DFT results

Crystal & Space group & System & measured & Method & Remark & Result \\
\hline
rhombohedral Ga$_{7}$InSb$_{8}$ & R3m, No. 160 & - & - & PET-OMat-S+D3(BJ) (machine-learned potential) & - & V/N 29.6 Å³ per atom \\
KRb2TeH & P4/mmm, tetragonal & under uniaxial strain of +3% in the [100] direction, other dimensions fixed & - & r2SCAN+D3(BJ)-ATM & - & lowest optical phonon frequency at Γ (imaginary shown as negative) 36.03 1/cm; average ε$_{∞}$ 3.572; static refractive index n(0) averaged over directions 1.890 \\
Ru7Al & Fm-3m & - & - & PBEsol+SOC & doubtful & electronic density of states near the Fermi level (within about 0.2 eV) 1.154 states/eV per atom \\
monoclinic GaCu$_{2}$BTe$_{2}$Se$_{2}$ & C2, No. 5 & - & - & r²SCAN & - & m$_{e}$* 0.23 m₀ \\
tetragonal bismuth oxytelluride (Bi$_{2}$O$_{2}$Te) & I4/mmm, No. 139 & - & - & SG4 & without LO-TO splitting & maximum zone-center phonon frequency (no LO-TO splitting) 398 1/cm \\
rhombohedral Ag$_{6}$SrF$_{8}$ & R$\bar{3}$, No. 148 & - & - & GGA-PBEsol & doubtful: it relaxed to a cell whose proportions differ from the given one's by over 8% & lowest optical phonon frequency at Γ (imaginary shown as negative) 38.60 1/cm; average ε$_{∞}$ 4.170; static refractive index n(0) averaged over directions 2.042 \\
cubic perovskite calcium stannate & Pm$\bar{3}$m, No. 221 & - & volume = 10.97 Å³/atom (diffraction) & MACE-MPA-0 (machine-learned potential) & - & V/N 13.5 Å³ per atom \\
trigonal AlAgCo$_{2}$ & P3m1, No. 156 & - & - & rMS-RPBEl & - & theoretical band gap E$_{g}$ 0.00 eV \\